Calculated properties

aluminium oxide hydroxide (AlO(OH)) [Pmn2_1] / HSE06 hybrid DFT / calculated least direct gap 7.87 eV
Sr3H4(BH4)2 [C2/m] / r2SCAN meta-GGA / calculated least direct gap 3.60 eV
thallium copper aluminum sulfide (Tl2CuAlS3) [Cm] / HSE06 hybrid DFT / calculated least direct gap 2.14 eV
Cs2SnO2 [Pnma] / HSE06 hybrid DFT / calculated least direct gap 2.50 eV
bismuth thiochloride (BiSCl) [P2_1/m] / r²SCAN+rVV10 / calculated least direct gap 2.15 eV; vs observed: BiSCl (Pnma): band gap = 1.9 eV (powder)
Fe2AsS3 [P2_1] / r2SCAN meta-GGA / calculated least direct gap 0.37 eV
AcAsO4 [P2_1/c] / r2SCAN meta-GGA / calculated least direct gap 5.05 eV
HfW2O8 [P-3m1] / rev-vdW-DF2 / calculated least direct gap 3.74 eV
HgTh(AsO4)2 [I-4] / HSE06 hybrid DFT / calculated least direct gap 4.07 eV
copper aluminum iodide (CuAlI4) [I-4] / HSE06 hybrid DFT / calculated least direct gap 3.84 eV
NaBiGe2Cl14 [P-31c] / HSE06 hybrid DFT / calculated least direct gap 2.33 eV
lanthanum lutetium selenide (LaLuSe3) [Cmcm] / HSE06 hybrid DFT / calculated least direct gap 1.65 eV
chromium tungsten oxide (CrWO6) [P2_1] / HSE06 hybrid DFT / calculated least direct gap 3.24 eV
LiIn(IO3)4 [P-1] / HSE06+D3 / calculated least direct gap 4.81 eV / density 5.18 g/cm³ / energy above competing phases -7 meV/atom; vs observed: band gap = 4.27 eV (optical diffuse reflectance)
rubidium lithium gallium oxide (Rb2Li3GaO4) [Ibam] / HSE06 hybrid DFT / calculated least direct gap 5.45 eV
PbMg(BO3)2 [R-3] / HSE06+D3 / calculated least direct gap 4.21 eV / density 5.87 g/cm³ / energy above competing phases -5 meV/atom